First-principles data

We ran LDA on H-phase Ti₂AlN (+1% biaxial strain in the (10-10) plane, other dimensions held) and found that its calculated band gap is 0.00 eV. In the lab, unstrained Ti2AlN (MAX phase, P63/mmc) shows a band gap of 0 eV (a metal, no gap).
When Hf₂Ta₃WC₆ (Cm, No. 8) (-1% biaxial strain in the (001) plane) is calculated with PBE, the lattice constant a is 13.76 Å, the lattice constant b is 3.160 Å, the lattice constant c is 6.410 Å, the density is 14.14 g/cm³, the mean distance to the nearest neighbour is 2.218 Å and the shortest distance from Hf to its first shell of neighbours is 2.242 Å.
When TaNbP₂ (Imm2, No. 44) (+1.5% uniaxial strain along [010]) is calculated with PET-MAD-S 1.6 (machine-learned potential), the volume is 15.9 Å³ per atom.
We ran SCAN on a free-standing 2D crystal of InTe and found that its electron affinity is 4.05 eV.
We ran PBE on FeCuPdNi (Pmm2, No. 25) and found that its density is 9.289 g/cm³, its mean distance to the nearest neighbour is 2.559 Å, its lattice constant a is 3.765 Å, its lattice constant b is 3.819 Å, its lattice constant c is 10.61 Å and its mean distance from the Cu site to its 12 nearest neighbours is 2.600 Å.
When Ba2In2O5 (Ima2) is calculated with r2SCAN, the formation energy is -2.35 eV per atom.
We ran PBEsol on FeAl₂O₄ spinel (+2.25% biaxial strain in the (001) plane) and found that its volume is 9.7 Å³ per atom. As measured, unstrained FeAl2O4 (Fd-3m) has a volume of 9.69 Å³/atom (diffraction).
We ran PBE+SOC on HfTaSnS₆ (P3m1, No. 156) and found that its density of states within about 0.2 eV of the Fermi level is 0.251 states/eV per atom.
When LuLaRu₆Si₄ (P6/mmm, No. 191) (-3% biaxial strain in the (0001) plane, other dimensions held) is calculated with r2SCAN, the density of states within about 0.4 eV of the Fermi level is 0.718 states/eV per atom and the mean in-plane stress, positive in tension is -14.63 GPa.
We ran LAK on In₄Al₂P₃Sb₃ (P3m1, No. 156) (remark: doubtful: the gap is so narrow that the bands may be inverted) and found that its mean electron effective mass is 0.09 electron masses.
We ran SevenNet-l3i5 (machine-learned potential) on Li₆BiAsO₈ (P2, No. 3) and found that its volume is 9.8 Å³ per atom.
When Hg₃S₂Te (P3m1, No. 156) (on the lattice of Cd3S2Te) is calculated with Stillinger-Weber (force field), the elastic constant C44 is 17.69 GPa, the Poisson's ratio (Hill average) is 0.357, the longitudinal speed of sound in a polycrystal is 3.154 km/s, the transverse speed of sound in a polycrystal is 1.487 km/s and the elastic Debye temperature is 164.8 K.
When SnZnTe₂ (R3̄m, No. 166) (at 3 GPa) is calculated with PBEsol, the change in volume is -4.821 %.
When HfNbW2Mo4 (P4/mmm) is calculated with SevenNet-0 (machine-learned potential), the volume is 16.8 Å³ per atom.
When In₆P₃As₂Sb (P4̄m2, No. 115) is calculated with PBEsol (remark: without LO-TO splitting), the highest zone-center phonon frequency is 306 cm⁻¹.
When ilmenite CdSnO3 (R-3) (+1.5% uniaxial strain along [0001]) is calculated with LDA, the volume is 12.8 Å³ per atom.